Simulation summary

Within r2SCAN+rVV10, L12 ScRh3 is found to have an average volume per atom of 14.8 A^3/atom. In the lab, ScRh3 (Pm-3m) shows a volume of 14.93 Å³/atom (diffraction). ullmannite-type PdSbS (space group P213, cubic) was studied in LDA, where its theoretical electronic band gap equals 0.00 eV.